With PET-MAD-S 1.6+D3(BJ) (machine-learned potential), we obtain for Nb2Sn3S10 [C2/m] (remark: without LO-TO splitting) an ω_max(Γ) of 362 cm^-1. Calculations on Mg₂Si₃O₈ [C2/m] with PBEsol (remark: without LO-TO splitting) yield an ω_max(Γ) of 814 cm^-1. Calculations on FeCo₄Pt [P6/mmm] with PBEsol (remark: without LO-TO splitting) yield an ω_max(Γ) of 305 cm^-1. With PET-MAD-S 1.6 (machine-learned potential), we obtain for Ti₅Rh₄Pd [P4/mmm] (remark: without LO-TO splitting) an ω_max(Γ) of 257 cm^-1. With PET-OMAD-S (machine-learned potential), we obtain for BaAg₃Sb₂ [C2/m] (remark: without LO-TO splitting) an ω_max(Γ) of 159 cm^-1. Calculations on Hf₆NiSe₂ [P6̄2m] with PET-OMat-S (machine-learned potential) (remark: without LO-TO splitting) yield an ω_max(Γ) of 218 cm^-1. Calculations on Al₄NP₃ [R3m] with r²SCAN (remark: without LO-TO splitting) yield an ω_max(Γ) of 700 cm^-1. With PBEsol, we obtain for FrZnI₃ [Cmc2₁] (remark: without LO-TO splitting) an ω_max(Γ) of 196 cm^-1. With MACE-MPA-0 (machine-learned potential), we obtain for CdSnO₃ [R3c] (remark: without LO-TO splitting) an ω_max(Γ) of 665 cm^-1. With MACE-MPA-0 (machine-learned potential), we obtain for RbO₄Br [Pnma] (remark: without LO-TO splitting) an ω_max(Γ) of 866 cm^-1. Calculations on BaCuTeO₆ [P312] with SevenNet-0 (machine-learned potential) (remark: without LO-TO splitting) yield an ω_max(Γ) of 622 cm^-1. Calculations on Hf₆ZrTi₂ [P6/mmm] with MACE-MPA-0 (machine-learned potential) (remark: without LO-TO splitting) yield an ω_max(Γ) of 182 cm^-1. Calculations on Ti₂CrCN₂ [Immm] with MACE-MPA-0 (machine-learned potential) (remark: without LO-TO splitting) yield an ω_max(Γ) of 586 cm^-1. Calculations on CdSn3Te4 [P4/mmm] with MACE-MPA-0 (machine-learned potential) (remark: without LO-TO splitting) yield an ω_max(Γ) of 109 cm^-1. With PBEsol, we obtain for ZnSiSb₂ [I4̄2d] (remark: without LO-TO splitting) an ω_max(Γ) of 337 cm^-1. With PET-OMAD-S (machine-learned potential), we obtain for In4GaAs5 [R3m] (remark: without LO-TO splitting) an ω_max(Γ) of 244 cm^-1. Experiment gives In0.8Ga0.2As (alloy, F-43m) a highest zone-centre phonon of 250 cm⁻¹ (far-infrared reflectivity).